Simulation summary

PET-MAD-S 1.6 (machine-learned potential) gives orthorhombic Ga2AsCl [Pmn21, orthorhombic] a shear modulus (Hill average) of 13.04 GPa, a Young's modulus (Hill average) of 34.14 GPa, a Poisson's ratio (Hill average) of 0.309, a longitudinal speed of sound in a polycrystal of 3.485 km/s, a transverse speed of sound in a polycrystal of 1.831 km/s and an elastic Debye temperature of 204.1 K.
PET-OMat-S (machine-learned potential) predicts that Li2FeP2Te6 [P312] has a shear modulus (Hill average) of 12.44 GPa, a Young's modulus (Hill average) of 31.70 GPa, an elastic constant C11 of 65.93 GPa, an elastic constant C12 of 19.55 GPa, an elastic constant C13 of 6.69 GPa and an elastic constant C33 of 31.38 GPa.
MACE-MPA-0 (machine-learned potential) predicts that rhombohedral iridium nickel silicide (IrNiSi4) [R-3m, rhombohedral] has a shear modulus (Hill average) of 37.42 GPa, a Young's modulus (Hill average) of 104.5 GPa, an elastic constant C11 of 199.8 GPa, an elastic constant C12 of 139.8 GPa, an elastic constant C13 of 148.6 GPa and an elastic constant C33 of 269.2 GPa.
MACE-MPA-0 (machine-learned potential) predicts that tetragonal intermetallic NiCoPd [I4mm, tetragonal] has a shear modulus (Hill average) of 87.72 GPa, a Young's modulus (Hill average) of 227.4 GPa, an elastic constant C11 of 313.8 GPa, an elastic constant C12 of 88.91 GPa, an elastic constant C13 of 152.0 GPa and an elastic constant C33 of 260.5 GPa.
PET-OMat-S (machine-learned potential) predicts that rhombohedral titanium hafnium carbide (Ti4Hf2C5) [R-3m, rhombohedral] has a shear modulus (Hill average) of 92.51 GPa, a Young's modulus (Hill average) of 239.8 GPa, an elastic constant C11 of 316.6 GPa, an elastic constant C12 of 164.7 GPa, an elastic constant C13 of 132.1 GPa and an elastic constant C33 of 280.4 GPa.
PET-OMat-S (machine-learned potential) gives rhombohedral manganese chromium titanium oxide (MnCr2TiO6) [R3, rhombohedral] a shear modulus (Hill average) of 84.02 GPa, a Young's modulus (Hill average) of 217.1 GPa, an elastic constant C11 of 304.4 GPa, an elastic constant C12 of 129.6 GPa, an elastic constant C13 of 112.8 GPa and an elastic constant C33 of 256.9 GPa.
PET-OMat-S (machine-learned potential) gives rhombohedral AuSnTeSe [R3m, rhombohedral] a shear modulus (Hill average) of 13.33 GPa, a Young's modulus (Hill average) of 37.03 GPa, an elastic constant C11 of 76.86 GPa, an elastic constant C12 of 48.63 GPa, an elastic constant C13 of 44.31 GPa and an elastic constant C33 of 70.61 GPa.
When BeO (P63mc) is measured, the shear modulus is 161.8 GPa (polycrystal, 298 K), the Young's modulus is 345 GPa (ceramic, 99.5% pure), the C11 is 461 GPa (bromellite), the C12 is 126.5 GPa (single crystal, 300 K), the C13 is 88.48 GPa (single crystal, 300 K) and the C33 is 494 GPa (bromellite, 298 K). SevenNet-0 (machine-learned potential) gives wurtzite BeO a shear modulus (Hill average) of 137.3 GPa, a Young's modulus (Hill average) of 337.6 GPa, an elastic constant C11 of 404.1 GPa, an elastic constant C12 of 126.6 GPa, an elastic constant C13 of 97.90 GPa and an elastic constant C33 of 415.7 GPa.
In the lab, Fe (Fm-3m) shows a Young's modulus of 120 GPa (austenite (fcc), 1185 K, dynamic technique), a C11 of 154 GPa (fcc, 1428 K), a C12 of 122 GPa (fcc, 1428 K) and a C44 of 77 GPa (fcc, 1428 K). In the lab, Fe (Im-3m) shows a shear modulus of 83 GPa (298 K). In the lab, Fe (α, Im-3m) shows a Poisson's ratio of 0.29 (298 K). PET-OMat-S (machine-learned potential) predicts that gamma-Fe (remark: not the ground state) has a shear modulus (Hill average) of 99.36 GPa, a Young's modulus (Hill average) of 227.0 GPa, an elastic constant C11 of 165.3 GPa, an elastic constant C12 of 76.02 GPa, an elastic constant C44 of 168.4 GPa and a Poisson's ratio (Hill average) of 0.142.
SevenNet-0 (machine-learned potential) gives cubic scandium arsenide (ScAs) [Fm-3m, cubic] (in the YAs lattice) a shear modulus (Hill average) of 15.20 GPa, a Young's modulus (Hill average) of 39.00 GPa, an elastic constant C11 of 38.71 GPa, an elastic constant C12 of 25.57 GPa, an elastic constant C44 of 26.36 GPa and a Poisson's ratio (Hill average) of 0.283.
GFN1-xTB (tight binding) gives trigonal ordered Sn0.375Si0.625 [P3m1, trigonal] a shear modulus (Hill average) of 19.56 GPa, a Young's modulus (Hill average) of 53.40 GPa, an elastic constant C11 of 94.04 GPa, an elastic constant C12 of 46.41 GPa, an elastic constant C13 of 47.55 GPa and an elastic constant C33 of 130.8 GPa.
MACE-MPA-0 (machine-learned potential) predicts that Gd2MnCoPb2 [P-4m2] has a shear modulus (Hill average) of 19.02 GPa, a Young's modulus (Hill average) of 51.42 GPa, an elastic constant C11 of 94.68 GPa, an elastic constant C12 of 39.37 GPa, an elastic constant C13 of 41.39 GPa and an elastic constant C33 of 87.65 GPa.